Computed values

Compound & Symmetry & System & Functional & Theoretical lowest direct band-gap energy E_dir [eV] & experimental value \\
\hline
MgZn5Se4Te2 & P31m & - & HSE06 & 2.233 & - \\
Rb2YScS4 & P-3m1 & - & LDA & 2.377 & - \\
ordered GaAs0.6Sb0.4(100) slab & I-4m2 & 8.3 Å thick film & HSE06 & 1.176 & GaAs0.6Sb0.4 (alloy, F-43m): band gap 0.95 eV (298 K, E0 transition; flash-evaporated films and bulk samples, optical measurement) \\
ZrSe2 & Pca21 & (100) surface, 6.7 Å film & HSE06@PBE & 1.885 & bulk ZrSe2 (P-3m1): smallest direct gap 1.61 eV \\
ordered Rb0.8K0.2F(100) slab & I4/mmm & 5.9 Å thick film & HSE06 & 5.728 & - \\
ordered Ge0.8Si0.2(100) slab & C2/m & 17.2 Å film with H-terminated surfaces & HSE06@PBE & 1.500 & Ge0.8Si0.2 (hexagonal (lonsdaleite, 2H) random alloy, P63/mmc): band gap 0.57 eV (nanostructure, 4 K, photoluminescence) \\
Hf4ZrSe8Te2 & Cm & sheet, 1 layer & r²SCAN+D3(BJ)-ATM & 0.230 & - \\
FrTl2Cl3(100) slab & I4/mmm & 4.7 Å thick film & HSE06 & 4.655 & - \\
Rb2PdF3Cl(110) slab & Amm2 & 7.1 Å thick film & HSE06 & 4.017 & - \\
K2CaSn2S4(100) slab & C2/m & 6.5 Å thick film & WC & 1.752 & - \\
Cs3IrF6 & C2/m & - & HSE06 & 4.545 & - \\
Cd4ZnS4Te & Imm2 & - & HSE06 & 1.403 & - \\